[PBEsol] SnGe in F-43m, (110) surface, 11.0 Å film, hydrogen-capped: EA = 4.15 eV
[r2SCAN] TiMoCN in P3m1, W_Mo, 1 in 9: lattice parameter along the a axis = 2.967 angstrom, unit-cell edge length c = 5.434 angstrom, mean dopant–neighbour distance over the 6 closest atoms = 2.193 angstrom, lattice volume change on a per-atom basis = 0.527 %
[PBE] Si2GeC in P-4m2 (remark: doubtful: the cell and its end members may not have kept one structure): mixing enthalpy with respect to F-43m SiC and F-43m SiGe = 428.8 meV per atom
[PBEsol] NiAs-type CrTe in P6_3/mmc, (11-20) facet, 8.1 Å film: DOS within ~0.4 eV of EF = 0.637 states/eV per atom, electron spin polarization in an energy window around EF = 41.59 %, highest spin magnetic moment among all atomic sites = 3.510 μ_B
[SevenNet-0 (machine-learned potential)] IrNiCuAl3 in P4mm (remark: doubtful: it relaxed to a cell whose proportions differ from the given one's by over 8%): volume = 13.2 Å³ per atom
[r2SCAN] In2Ga2AlP5 in R3m, (11-20) facet, 8.0 Å film: calculated direct gap Eg,dir = 1.970 eV
[r2SCAN+rVV10] ordered HgS0.5Se0.5 in P3m1, Br_S (site 1 of 2), 1 in 8 (remark: doubtful: it includes the strain energy of another functional's geometry): substitution energy = -0.20 eV
[LDA] CdNi2Br6 in C2/m: conduction-band effective mass = 1.68 m₀
[PBE+D3(BJ)] orthorhombic Ta2NiSe5, sheet, 2 layers: calculated band gap = 0.00 eV
[PBE] MoRu7 in Cmm2: DOS within ~0.4 eV of EF = 0.804 states/eV per atom
[r2SCAN+D3(BJ)] β′-CuZn, (110) facet, 12.5 Å film: work function φ = 4.70 eV
[PBE] zinc blende BN: formation energy = -1.21 eV atom⁻¹; vs expt.: formation enthalpy = -266.8 kJ/mol (cubic (c-BN), 298 K, fluorine combustion calorimetry)
[r2SCAN] HfTa4C5 in R-3m, N substituting for C (site 1 of 3), 5% N: lattice parameter along the a axis = 3.179 angstrom, unit-cell edge length c = 38.86 angstrom, mean dopant–neighbour distance over the 6 closest atoms = 2.303 angstrom, lattice volume change on a per-atom basis = -0.138 %
[PBE+D3(BJ)] WSSe in R3m, sheet, 1 layer (remark: doubtful): EA = 3.95 eV
[PBE] ordered Mg0.75Cd0.25S in Pm-3m, S_i^0, 32-atom cell, from the pure elements (remark: doubtful): ΔEf = 1.76 eV
[PBE0] hexagonal BaI2, Te_I (11-fold site), 8.33% Te (remark: doubtful): calculated widest band gap in the vicinity of the Fermi level = 2.151 eV
[PBE] rock-salt HfC in Fm-3m: DOS within ~0.4 eV of EF = 0.134 states/eV per atom
[PBEsol] TiNbO4, (100) film, about 10 Å thick ({110} on the underlying tetragonal axes), with S for the outermost O: magnetization M = 0.07 Bohr magnetons per atom
[PBE+D3(BJ)] ZrSnS3Se in P3m1, V_Se^0, 24-atom cell (remark: doubtful: the moment doesn't fit the electron count, so bands are partly filled on this k-mesh): total spin magnetic moment of the cell = 1.653 μ_B, highest spin magnetic moment among all atomic sites = 0.243 μ_B
[MS2] PbGeSi4C4Sn2 in Cm (remark: doubtful: it includes the strain energy of another functional's geometry): formation energy = 0.47 eV atom⁻¹
[PBEsol] fluorite-type PtIn2, (110) facet, 6.8 Å film: mean distance to the closest neighbouring atom = 2.729 angstrom, slab thickness between the outermost nuclei = 4.633 angstrom, shortest interatomic distance = 2.690 angstrom
[PBEsol] MoRu3 in P6_3/mmc: lattice parameter along the a axis = 5.435 angstrom, unit-cell edge length c = 4.309 angstrom, crystallographic density Dx = 12.03 g/cm3, mean distance to the closest neighbouring atom = 2.665 angstrom, shortest interatomic distance = 2.664 angstrom
[r2SCAN+rVV10] rhombohedral Bi2Te3 in R-3m: volume = 35.1 Å³ per atom; vs expt.: volume = 33.95 Å³/atom (diffraction)
[PBE] CaO in I4/mmm, V_O^0, under +3% of biaxial strain in the (001) plane, 32-atom cell, O-rich: ΔEf = 6.49 eV